Y2InCl7 (Pnma): calculated and measured properties

Volume. Calculations give 26.93 Å³/atom with r2SCAN+rVV10. In the lab it is 27.73 Å³/atom (diffraction).